formula	space group	measured	theory	net magnetization [μ_B/atom]
V3O4	I4/mmm	-	r²SCAN	0.00
LiLaYAuO6	P2_1, monoclinic	-	r²SCAN	0.00
PtSe	Pm-3m, cubic	-	r²SCAN	0.00
V3SbO10	P4/n, tetragonal	-	r2SCAN+rVV10	0.00
AlTeI	Pnma	-	r2SCAN+rVV10	0.00
MnCo3	P6_3/mmc, hexagonal	Co0.75Mn0.25 (alloy, Fm-3m): saturation moment per atom 0.5 μB (magnetisation)	r²SCAN	2.19
Ba3GeO	Pnma, orthorhombic	-	r²SCAN	0.00
KCaTa2O6	Pmn2_1, orthorhombic	-	r²SCAN	0.00
HfZr2O6	Imma, orthorhombic	-	r²SCAN	0.00
TiCu3	P4/nmm	-	r²SCAN	0.00
HfO2	Pmn2_1, orthorhombic	-	HSE06	0.00
BaNi7Al4Ti2O18	P-1, triclinic	-	r2SCAN+U	0.00
IrGaSi6	R-3m, rhombohedral	-	r²SCAN	0.00
HfGeS4	C2/m, monoclinic	-	r²SCAN	0.00
Pd2CuZn2Al	Pmc2_1, orthorhombic	-	r²SCAN	0.00
Sb4O4BrF3	Pc, monoclinic	-	r2SCAN+rVV10	0.00
Zn3HfTi2N6	P31m, trigonal	-	r2SCANh	0.00
NaBa7Fe2Ti3Nb3O24	R3m, rhombohedral	-	r2SCAN+U	0.00
NaSn4As3	R-3m	-	r²SCAN	0.00
Mg5Ni8O13	P3, trigonal	-	r2SCAN+U	0.00
Pb2ZrTiO6	Amm2, orthorhombic	-	r²SCAN	0.00
La2Ti3O9	P2_1/m, monoclinic	-	r2SCANh	0.00
Be3WN4	Pmn2_1, orthorhombic	-	r²SCAN	0.00
Hf5O2S8	C2/m, monoclinic	-	r2SCAN+rVV10	0.00
LiIn4P3TeS	R3m	-	r2SCAN+rVV10	0.00
LaP	P6_3/mmc, hexagonal	-	HSEsol	0.00
Ba2Ni2Cu	R-3m, rhombohedral	-	r²SCAN	0.00
Sc3CS2	P-3m1, trigonal	-	r²SCAN	0.00
MnSnGeO5	Pnma, orthorhombic	-	r2SCAN+U	0.00
PbAs2Po4	C2/m, monoclinic	-	r2SCAN+rVV10	0.00
CsNaIn2Te4	P4/mcc, tetragonal	-	r2SCAN+rVV10	0.00
Bi2O3	Pccn, orthorhombic	-	HSE06	0.00